formula, space group, functional, result, experiment
GdInO3, P63cm, r2SCANh, volume per atom 14.3 Å^3/atom, "volume 14.27 Å³/atom (273 K, diffraction)"
NaGeSbTe3, "P3m1, No. 156", r2SCAN+rVV10, volume per atom 29.7 Å^3/atom, -
famatinite Cu3SbS4, I-42m, r2SCAN0, heat of formation -0.40 eV per atom, "formation enthalpy -248 kJ/mol (powder, 298 K, EMF)"
Cu23SnO24, "P-1, No. 2", r2SCAN+U, net magnetic moment μ 0.00 Bohr magnetons per atom, -